DFT results

CoNi (space group R-3m) by BLYP → net spin moment 1.1 μB/atom; vs observed: Co0.5Ni0.5 (alloy, Fm-3m): saturation moment per atom = 1.14 μB
NiPtGeSi (space group Pmn2₁, No. 31), -3% uniaxial deformation along [010] by DFT (PBEsol) → largest Ni–ligand distance in the first coordination shell 2.892 Å, average Poisson strain 1.233 %
NiPdGe₂ (space group Pmn2₁, No. 31), (001)-plane biaxial strain: +1.2% by DFT (PBE) → near-Fermi-level density of states (DOS, window half-width ≈ 0.2 eV) 0.297 states/eV per atom, strain energy Es 2.315 meV/atom, ⟨σ∥⟩ (tension positive) 2.030 GPa
Al₂Ga₂InN₅ (space group Cm, No. 8) by DFT (LDA) → computed direct band gap 1.669 eV
Pd4Se3S5 (space group R3), +1.6% biaxial strain in the (0001) plane by DFT (r2SCAN) → near-Fermi-level density of states (DOS, window half-width ≈ 0.4 eV) 0.566 states/eV per atom, strain energy Es 3.741 meV/atom, ⟨σ∥⟩ (tension positive) 2.047 GPa
W3VSi5 (space group Imm2) by DFT (PBEsol) → near-Fermi-level density of states (DOS, window half-width ≈ 0.2 eV) 0.504 states/eV per atom, spin polarization near EF 38.07 %, max. atomic spin moment ms 0.730 μB
PdCo (space group P3m1) by DFT (r2SCAN) → near-Fermi-level density of states (DOS, window half-width ≈ 0.2 eV) 0.804 states/eV per atom, average Fermi velocity 3.733 10⁵ m/s, spin polarization near EF -63.62 %, max. atomic spin moment ms 2.047 μB; vs observed: PdCo (phase not stated): ordered moment = 2 μB (for Co, neutron diffraction)
Mg2Zn3O5 (space group R3m), -3% biaxial strain in the (10-10) plane, other dimensions held by rigid-ion Morse (force field) → strain energy Es 22.27 meV/atom, ⟨σ∥⟩ (tension positive) -10.73 GPa
Ga₄NPAs₂ (space group P4̄2m, No. 111) by WC (remark: doubtful: it includes the strain energy of another functional's geometry) → formation energy per atom -0.2 eV per atom
HfSiC₂ (space group P6₃mc, No. 186) by DFT (LDA) (remark: doubtful) → ⟨ε∞⟩ 12.64, isotropically averaged refractive index n(λ → ∞) 3.555
zinc-blende AlAs (space group F4̄3m, No. 216), (110) plane strained biaxially by +1.6%, remaining dimensions unchanged by GW (G₀W₀@PBEsol) → computed band gap 1.9 eV; vs observed: unstrained AlAs (F-43m): band gap = 2.23 eV
GaAlAs₂ (space group P4/mmm, No. 123) by DFT (r2SCAN) → atomic volume 19 Å³ per atom
NbWMo5 (space group Fmm2) by PET-OMAD-S (machine-learned potential) → bulk modulus K 247 GPa
CrScH₂ (space group Pmmm, No. 47) by DFT (PBEsol) → largest H–ligand distance in the first coordination shell 1.980 Å
AlGa₂InO₆ (space group R3, No. 146), shear strain of +2.25% between the [0001] and [112̄0] directions by DFT (r2SCAN) → average electron effective mass 0.27 mₑ
NiZrSi₂ (space group Pmn2₁, No. 31) by DFT (PBE) → atomic volume 14 Å³ per atom
body-centered cubic K by DFT (PBE) → elastic constant C44 2.59 GPa, Poisson's ratio (Hill) 0.357, longitudinal sound speed in the polycrystalline material 2.426 km/s, speed of sound (shear waves, polycrystal) 1.145 km/s, elastic-constant Debye temperature TD 91.74 K; vs observed: C44 = 1.88 GPa (cubic, single crystal, 295 K), Poisson's ratio = 0.35 (bcc, polycrystal, derived from measured elastic moduli), longitudinal speed of sound = 2600 m/s (bcc, 293 K), transverse speed of sound = 1.12 km/s (cubic, 0 K), Debye temperature = 100 K (bcc, 298 K)
Al₆GaN₇ (space group R3m, No. 160), (0001) plane strained biaxially by +1%, remaining dimensions unchanged by DFT (PBEsol) → reciprocal of the direction-averaged inverse hole effective mass 0.731 mₑ, strain energy Es 3.232 meV/atom, ⟨σ∥⟩ (tension positive) 4.956 GPa
Ti₃TaSi₄ (space group Pmmm, No. 47), +2% uniaxial deformation along [001] by PET-OMat-S (machine-learned potential) → strain energy Es 3.249 meV/atom, uniaxial stress σ (positive in tension) 3.547 GPa
rock-salt KCl (space group Fm-3m), at 4 GPa by DFT (r2SCAN) → lattice constant a 5.994 Å, crystal density 2.299 g/cm^3, average nearest-neighbor distance 2.997 Å, smallest first-neighbour distance of chlorine 2.997 Å, largest Cl–ligand distance in the first coordination shell 2.997 Å, dilatation ΔV/V -13.40 %; vs observed: KCl (Fm-3m) at ambient pressure: a = 6.293 Å (diffraction); KCl (sylvite, Fm-3m) at ambient pressure: density = 1.988 g/cm³ (298 K)
TiMg₂SiO₆ (space group R3, No. 146) by DFT (LDA) (remark: doubtful) → lowest zone-centre optic mode frequency (negative when imaginary) 253.7 cm-1
cubic SrTiO3 (space group Pm-3m), at 4 GPa by DFT (PBE) → lowest zone-centre optic mode frequency (negative when imaginary) -75.35 cm-1, ⟨ε∞⟩ 6.289, isotropically averaged refractive index n(λ → ∞) 2.508, optical birefringence (extraordinary minus ordinary) 0.000; vs observed: SrTiO3 (Pm-3m) at ambient pressure: electronic permittivity = 6.1 (refractive index squared); SrTiO3 (cubic, Pm-3m) at ambient pressure: refractive index = 2.4082 (at 589 nm); SrTiO3 (phase not stated) at ambient pressure: size of the birefringence = 0.0024 (single crystal, fully 18O-substituted, approximate low-temperature maximum, under 1.40 kV/cm along [110], rotating analyzer)
AlInO₃ (space group R32, No. 155) by DFT (r2SCAN) (remark: doubtful) → reciprocal of the direction-averaged inverse hole effective mass 1.745 mₑ
In₅NAs₄ (space group R3m, No. 160), shear strain of +2.25% between the [0001] and [11̄00] directions by PET-OMat-S (machine-learned potential) → strain energy Es 0.935 meV/atom, stress in shear 0.493 GPa